| formula | space group | case | theory | remark | result | measured |
|---|---|---|---|---|---|---|
| NaBaZnSb | F-43m | - | GGA-PBEsol | doubtful | hole mass (harmonic mean over directions) 1.169 m_e | - |
| simple cubic Si | - | +2.25% biaxial strain in the (001) plane | r²SCAN | doubtful: the k-mesh, or the interpolation on it, may be too coarse | energy relative to the unstrained cell 13.48 meV/atom; mean in-plane stress, positive in tension 5.350 GPa | - |
| C₅H₄N₂O₃Se₂ | P1̄, #2 | at 2 GPa | PET-MAD-S 1.6+D3(BJ) (machine-learned potential) | - | volume 10.5 Å³ per atom | - |
| C₁₀H₂₂ | P1̄, #2 | at 1 GPa | HSE06+D3 | - | longest distance from H to its first shell of neighbours 1.096 Å; change in volume -7.295 % | - |
| Co2 Cu3 Ni1 Sn2 | Pm, #6 | +1% uniaxial strain along [001], other dimensions held | SOGGA11 | - | density of states within about 0.2 eV of the Fermi level 0.800 states/eV per atom; spin polarisation near the Fermi level -34.52 %; largest spin moment on one atom 0.887 μB | - |
| rock salt LaS | Fm3̄m, #225 | - | GGA-PBEsol | - | volume 24.4 Å³ per atom | volume = 25.08 Å³/atom (diffraction) |
| Au8 Hf1 Ti1 Zn6 | Cmmm, #65 | +2.4% uniaxial strain along [100] | r²SCAN | - | calculated band gap 0.00 eV | - |
| Ge1 Ni2 O4 | Fd3̄m, #227 | +3% uniaxial strain along [110], other dimensions held | HSE06 | - | net moment 0.57 μB per atom | - |
| Mn3 Pd1 Ti4 | P4/mmm, #123 | -1.6% uniaxial strain along [110] | GGA-PBEsol | - | calculated band gap 0.00 eV | - |
| O4 Sr1 | C2/c, #15 | +2.4% shear strain between [100] and [010] | GGA-PBEsol | - | calculated band gap 0.00 eV | - |
| Ge1 S2 Sn1 Te2 | P3̄m1, #164 | - | r²SCAN+D3(BJ) | - | energy of formation -0.23 eV per atom | - |
| Co1 Fe3 Ir4 | I4/mmm, #139 | - | MACE-MPA-0 (machine-learned potential) | - | energy of formation -0.01 eV per atom | - |